With r2SCAN, we obtain for Au₂In₂Bi (#164) a density of 10.99 g/cm³, a mean distance to the nearest neighbour of 2.834 Å, a lattice constant a of 4.583 Å, a lattice constant c of 6.914 Å and a mean distance from Bi to its 6 nearest neighbours of 3.096 Å. With r2SCAN, we obtain for AlInSe₂ (#59) (superlattice, 2/2 stacking) a density of 5.020 g/cm³, a mean distance to the nearest neighbour of 2.614 Å, a lattice constant a of 3.625 Å, a lattice constant b of 5.654 Å, a lattice constant c of 9.674 Å and a mean distance from In to its 6 nearest neighbours of 3.296 Å. With r2SCAN, we obtain for Sc₄Ag₂MgCu (#12) (superlattice, 2/2 stacking) a density of 5.042 g/cm³, a mean distance to the nearest neighbour of 2.847 Å, a lattice constant a of 9.745 Å, a lattice constant b of 6.777 Å, a lattice constant c of 9.646 Å and a β of the conventional cell of 91.38 °. With r2SCAN, we obtain for NbMoAs₂ (#44) (superlattice, 1/1 stacking) a density of 8.351 g/cm³, a mean distance to the nearest neighbour of 2.581 Å, a lattice constant a of 3.383 Å, a lattice constant b of 3.434 Å, a lattice constant c of 11.59 Å and a mean distance from Nb to its 6 nearest neighbours of 2.606 Å. With r2SCAN, we obtain for AgCu2I2Br2 (Cmm2) (1 + 1 superlattice) a density of 5.175 g/cm³, a mean distance to the nearest neighbour of 2.512 Å, a lattice constant a of 8.040 Å, a lattice constant b of 8.275 Å, a lattice constant c of 6.256 Å and a mean distance from I to its 3 nearest neighbours of 2.642 Å. With r2SCAN, we obtain for Hf₃Zr₃N₂ (#155) (superlattice, 1/1 stacking) a density of 9.795 g/cm³, a mean distance to the nearest neighbour of 2.241 Å, a lattice constant a of 5.605 Å, a lattice constant c of 15.65 Å, a mean distance from Hf to its 2 nearest neighbours of 2.220 Å and a mean distance from Zr to its 2 nearest neighbours of 2.277 Å. Calculations on NiPtZn₆ (#123) (superlattice, 1/1 stacking) with r2SCAN yield a density of 10.07 g/cm³, a mean distance to the nearest neighbour of 2.603 Å, a lattice constant a of 3.682 Å, a lattice constant c of 7.863 Å, a mean distance from Ni to its 12 nearest neighbours of 2.626 Å and a mean distance from Pt to its 12 nearest neighbours of 2.701 Å. As measured, FeCo2Al (Fm-3m) has a = 5.73 Å (polycrystal, X-ray diffraction). Calculations on FeCo₂Al (#225) with r2SCAN yield a density of 7.368 g/cm³, a mean distance to the nearest neighbour of 2.449 Å, a lattice constant a of 5.656 Å and a mean distance from Al to its 8 nearest neighbours of 2.449 Å. With r2SCAN, we obtain for Ba₂CaMgPb₂ (#14) (superlattice, 2/2 stacking) a density of 5.755 g/cm³, a mean distance to the nearest neighbour of 3.265 Å, a lattice constant a of 10.50 Å, a lattice constant b of 9.468 Å, a lattice constant c of 8.747 Å and a β of the conventional cell of 90.24 °. Calculations on SrMg₂SnGe (#107) (superlattice, 1/1 stacking) with r2SCAN yield a density of 4.241 g/cm³, a mean distance to the nearest neighbour of 2.908 Å, a lattice constant a of 4.640 Å, a lattice constant c of 11.91 Å, a mean distance from Sn to its 5 nearest neighbours of 2.861 Å and a mean distance from Ge to its 5 nearest neighbours of 2.754 Å. Calculations on TaCoPtAl (#51) with r2SCAN yield a density of 13.42 g/cm³, a mean distance to the nearest neighbour of 2.597 Å, a lattice constant a of 5.578 Å, a lattice constant b of 3.648 Å, a lattice constant c of 5.618 Å and a mean distance from Ta to its 12 nearest neighbours of 2.738 Å. With r2SCAN, we obtain for Ti₂Pd₂SiGe (#31) a density of 7.507 g/cm³, a mean distance to the nearest neighbour of 2.503 Å, a lattice constant a of 3.803 Å, a lattice constant b of 6.378 Å, a lattice constant c of 7.464 Å and a mean distance from Pd to its 4 nearest neighbours of 2.476 Å. Calculations on Hf2Ti2PdCu (Cmmm) (1 + 1 superlattice) with r2SCAN yield a density of 9.932 g/cm³, a mean distance to the nearest neighbour of 2.795 Å, a lattice constant a of 4.341 Å, a lattice constant b of 11.15 Å, a lattice constant c of 4.300 Å and a mean distance from Hf to its 12 nearest neighbours of 2.935 Å. Calculations on Au₂Ga (#62) with r2SCAN (remark: doubtful: the cells may differ in a second way, such as a distortion that only some of them made, so their differences needn't come from the stated change) yield a density of 14.59 g/cm³, a mean distance to the nearest neighbour of 2.594 Å, a lattice constant a of 7.067 Å, a lattice constant b of 3.423 Å, a lattice constant c of 8.725 Å and a mean distance from Ga to its 9 nearest neighbours of 2.833 Å. With r2SCAN, we obtain for Al2SbAs (P-6m2) (1 + 1 superlattice) a density of 5.022 g/cm³, a mean distance to the nearest neighbour of 2.702 Å, a lattice constant a of 3.824 Å, a mean distance from As to its 6 nearest neighbours of 2.654 Å and a mean distance from Sb to its 6 nearest neighbours of 2.848 Å. With r2SCAN, we obtain for La2FeIrPd2Sb4 (P21/m) (2 + 2 superlattice) a density of 9.350 g/cm³, a mean distance to the nearest neighbour of 2.734 Å, a lattice constant a of 9.190 Å, a lattice constant b of 4.601 Å, a lattice constant c of 10.30 Å and a β of the conventional cell of 90.19 °. With r2SCAN, we obtain for V₆GaNi (#200) (superlattice, 1/1 stacking) a density of 6.935 g/cm³, a mean distance to the nearest neighbour of 2.374 Å, a lattice constant a of 4.702 Å, a mean distance from Ni to its 12 nearest neighbours of 2.615 Å and a mean distance from Ga to its 12 nearest neighbours of 2.642 Å. With HSE06, we obtain for Be₈CoIrAl₂ (#115) (superlattice, 2/2 stacking) a density of 5.790 g/cm³, a mean distance to the nearest neighbour of 2.223 Å, a lattice constant a of 4.246 Å, a lattice constant c of 12.00 Å, a mean distance from Co to its 16 nearest neighbours of 2.502 Å and a mean distance from Ir to its 16 nearest neighbours of 2.530 Å. Calculations on CrFeCoRu (Pmm2) (2 + 2 superlattice) with PBEsol (remark: doubtful) yield a density of 9.837 g/cm³, a mean distance to the nearest neighbour of 2.491 Å, a lattice constant a of 3.579 Å, a lattice constant b of 3.590 Å, a lattice constant c of 7.037 Å and a mean distance from Fe to its 12 nearest neighbours of 2.524 Å. With r2SCAN, we obtain for CuInSeS (#25) (superlattice, 1/1 stacking) a density of 5.260 g/cm³, a mean distance to the nearest neighbour of 2.389 Å, a lattice constant a of 4.014 Å, a lattice constant b of 4.032 Å, a lattice constant c of 5.645 Å and a mean distance from S to its 4 nearest neighbours of 2.406 Å. With r2SCAN, we obtain for Ti₆SnGeN₂ (#12) (superlattice, 2/2 stacking) a density of 5.948 g/cm³, a mean distance to the nearest neighbour of 2.210 Å, a lattice constant a of 10.87 Å, a lattice constant b of 3.153 Å, a lattice constant c of 16.50 Å and a β of the conventional cell of 90.19 °. With r2SCAN, we obtain for CaIrPtGe₂ (#129) a density of 10.40 g/cm³, a mean distance to the nearest neighbour of 2.635 Å, a lattice constant a of 4.185 Å, a lattice constant c of 10.44 Å and a mean distance from Ge to its 4 nearest neighbours of 2.495 Å. Calculations on Hf₂CoIrNi₂Si₆ (#160) (superlattice, 1/1 stacking) with r2SCAN yield a density of 8.239 g/cm³, a mean distance to the nearest neighbour of 2.368 Å, a lattice constant a of 3.920 Å, a lattice constant c of 40.62 Å, a mean distance from Co to its 8 nearest neighbours of 2.391 Å and a mean distance from Ir to its 8 nearest neighbours of 2.496 Å. Calculations on V₂Ru₂CoNiPt₂ (#47) (superlattice, 2/2 stacking) with r2SCAN yield a density of 13.02 g/cm³, a mean distance to the nearest neighbour of 2.578 Å, a lattice constant a of 3.588 Å, a lattice constant b of 3.702 Å, a lattice constant c of 15.59 Å and a mean distance from Ni to its 12 nearest neighbours of 2.646 Å.